Computed values

[ensemble Monte Carlo (on r²SCAN's valleys corrected by HSE06, with an input set by hand)] orthorhombic Cu3Se2TaTe2 (Cmm2), bands: hse06, direction: fastest, kelvin: 300, field: 100, length: 50, mass: 1.1 (remark: with an input chosen by hand): electron peak velocity v_peak = 0.15 10⁷ cm/s, applied field needed to bring electrons to 90% of their highest drift velocity = 95 kV/cm, electron drift velocity reduction from E_peak to 2E_peak = 6 %, v_drift (electrons, F = 100 kV/cm) = 0.14 10⁷ cm/s, average carrier energy for electrons under a 100 kV/cm applied field = 0.072 eV, mean electron velocity over the first 50 nm of travel (E = 100 kV/cm) = 0.14 10⁷ cm/s
[HSE06 hybrid DFT] Bi4O4Se3 (Cm): calculated VBM–CBM gap = 1.3 eV
[r²SCAN+U] orthorhombic La3O6V (Cmc21): bulk modulus = 120 GPa
[r2SCAN meta-GGA] Zr3MoRuGa (P3m1): net magnetic moment μ = 0.0 μB per atom
[r2SCAN meta-GGA] orthorhombic PSY (Pnma), (001) facet: ionization energy = 5.7 eV
[phonons alone in r²SCAN, at 300 K] orthorhombic Au4In2Pd (Cmmm): r2SCAN electron mean free path at 300 K = 9.1 nm
[r2SCAN meta-GGA] cubic SnW3 (Pm-3n): net magnetic moment μ = 0.0 μB per atom
[HSE06 hybrid DFT] orthorhombic OsP4 (C2221): calculated Eg^dir = 1.78 eV [measured: OsP4 (h, triclinic, P-1): band gap = 0.6 eV (powder, 450 to 500 K, thermal gap, twice the resistivity activation energy, resistivity vs temperature)]
[r2SCAN meta-GGA] tetragonal C2RuU2 (I4/mmm): inverse absorption coefficient α⁻¹ at 30.4 nm from time-dependent density functional theory = 15.8 nm, inverse absorption coefficient α⁻¹ at 58.4 nm from time-dependent density functional theory = 6.5 nm, TDDFT reflectance at 30.4 nm = 2.83 %, TDDFT reflectance at 58.4 nm = 12.5 %
[r2SCAN meta-GGA] orthorhombic BPdRh (Fdd2): volume per atom = 12 Å³/atom
[Boltzmann equation in the hybrid HSE06, with S's mass set to 79] Mg4HgS5 (R3m), temperature: 300, grain: 20, mass of: S, mass: 79.0: proportion of lattice thermal conductivity due to interband phonon tunnelling at 300 K (Boltzmann transport, HSE06, modified mass for one element) = 1.90 %, four-phonon scattering fraction for heat-carrying phonons at 300 K (BTE, HSE06, one element's mass changed) = 18.8 %, Λ50% of κL accumulation (300 K, BTE, HSE06, one element's mass changed) = 33.2 nm, κ_lat(300 K) along the a axis from the BTE with HSE06 force constants and mass substitution on one element = 8.16 W/m·K, BTE-calculated LTC along the b axis at 300 K using the HSE06 hybrid functional with one element assigned a different mass = 8.16 W/m·K, c-axis κL at 300 K (HSE06, phonon BTE, one element's mass modified) = 1.78 W/m·K
[r²SCAN+U+rVV10] trigonal BiCl6CsMn (P312), (2-1-12) facet (remark: perhaps lowered by a distortion): γ_surf = 0.2 J/m^2
[r²SCAN, from the optical spectrum] Sr2NbO4 (I4/mmm): plasma frequency of the conduction electrons = 2.97 eV
[r2SCAN meta-GGA] C14 YMg2 (P63/mmc): phonon-limited resistivity at 300 K along the most conductive direction (r2SCAN, with any spin-orbit correction) = 38.92 μΩ-cm
[r2SCAN meta-GGA] CaRhP (P213): shear modulus = 21 GPa, elastic modulus = 60 GPa
[r2SCAN meta-GGA] rhombohedral Br2Ho2Pt (R-3m): hyperbolic window width ΔE = 0.47 eV, chroma in the L*a*b* color space = 14, CIELAB lightness = 52, a* value = 14, CIELAB yellow-blue coordinate b* = 0.0, α_sol (flat surface) = 66 %
[Boltzmann equation in the hybrid HSE06, with Se's mass set to 32.1] tetragonal GeSe4Zn2 (I-42m), temperature: 300, mass of: Se, mass: 32.1: average lattice thermal conductivity at 300 K from the Boltzmann transport equation (HSE06, mass of one element changed) = 8.86 W/m·K, largest eigenvalue of the κl tensor at 300 K (Peierls–Boltzmann equation, HSE06, mass of one species rescaled) = 11.57 W/m·K, HSE06 Boltzmann-transport lattice thermal conductivity κl along the poorest-conducting direction at 300 K after mass substitution on one element = 7.51 W/m·K, ratio of maximum to minimum directional lattice thermal conductivity at 300 K from the Boltzmann transport equation with HSE06 and a modified atomic mass for one element = 1.54, average isotopically pure lattice thermal conductivity at 300 K (BTE, HSE06, atomic mass of one element changed) = 9.26 W/m·K, average phonon linewidth-to-frequency ratio at 300 K from the HSE06 Boltzmann transport equation with the mass of one element altered = 1.34 %
[r2SCAN meta-GGA] orthorhombic Al4NiSr (Cmcm): volume per atom = 19 Å³/atom
[Boltzmann equation in r²SCAN+U] triclinic Cu3Ge5K2O14 (P-1) (remark: without scattering by spins): lattice thermal conductivity anisotropy κ_max/κ_min at 300 K (r2SCAN+U, BTE) = 2.46, lattice thermal conductivity along the least conductive direction at 300 K (r2SCAN+U) = 1.27 W/m·K, κl,avg (300 K, phonon BTE, r2SCAN+U) = 2.26 W/m·K
[Boltzmann equation in r²SCAN] ScAsS (Pnma), temperature: 300 (remark: without scattering by electrons): directionally averaged lattice thermal conductivity κL at 300 K from the r2SCAN phonon BTE = 8.60 W/m·K, κ_lat along the lowest-conductivity axis (T = 300 K, r²SCAN) = 3.14 W/m·K, κL anisotropy (max/min) at 300 K from the r²SCAN phonon BTE = 3.71
[Boltzmann equation in r²SCAN] rhombohedral CaMgS2 (R-3m): fraction of the phonon thermal conductivity carried by interband tunneling at 300 K (r2SCAN BTE) = 2.75 %, κL anisotropy (max/min) at 300 K from the r²SCAN phonon BTE = 1.17, lowest directional κL at 300 K (r2SCAN, phonon BTE) = 8.93 W/m·K, r2SCAN Boltzmann-equation mean phonon linewidth relative to frequency at 300 K = 1.33 %, lattice thermal conductivity (κxx + κyy + κzz)/3 at 300 K in r2SCAN = 9.44 W/m·K
[r²SCAN+U] monoclinic CuO8P2V (P21/m): net magnetic moment μ = 0.0 μB per atom
[r2SCAN meta-GGA] monoclinic NOS2Y3 (C2/m): ΔHf = -2.7 eV atom⁻¹
[r2SCAN meta-GGA] orthorhombic La4O4SSe2 (Amm2): bulk modulus = 83 GPa
[r²SCAN+U] TiGe2O6 (C2/c): net magnetic moment μ = 0.0 μB per atom
[r²SCAN+rVV10] cubic Ag3NbTe4 (P-43m): ΔHf = -0.2 eV atom⁻¹
[HSE06 hybrid DFT] tetragonal Al2O5Si (I41/amd): calculated Eg^dir = 7.61 eV [measured: Al2O5Si (Pnma): band gap = 9.1 eV (single crystal, XPS valence edge plus core-level electron energy loss onset)]
[an optimally tuned hybrid with spin-orbit coupling] spinel Ga2O4Zn: calculated VBM–CBM gap = 5.2 eV
[HSE06 hybrid DFT] monoclinic K2S3Te (P21/c): calculated Eg^dir = 3.36 eV, calculated band gap with SOC = 3.28 eV
[r²SCAN+rVV10] tetragonal As4HgMgSn2 (I-4), (211) facet: γ_surf = 0.7 J/m^2
[HSE06 hybrid DFT] cubic STe7Zn8 (F-43m): density ρ = 5.41 g/cc, energy relative to competing phases = 30 meV per atom
[r²SCAN, intrinsic part, bands filled at 300 K] MgPb2 (P63/mmc): unconventional spin Hall conductivity (r²SCAN, spin polarisation along the spin flow) = 3 ħ/e S/cm, r2SCAN SHC = -138 ħ/e S/cm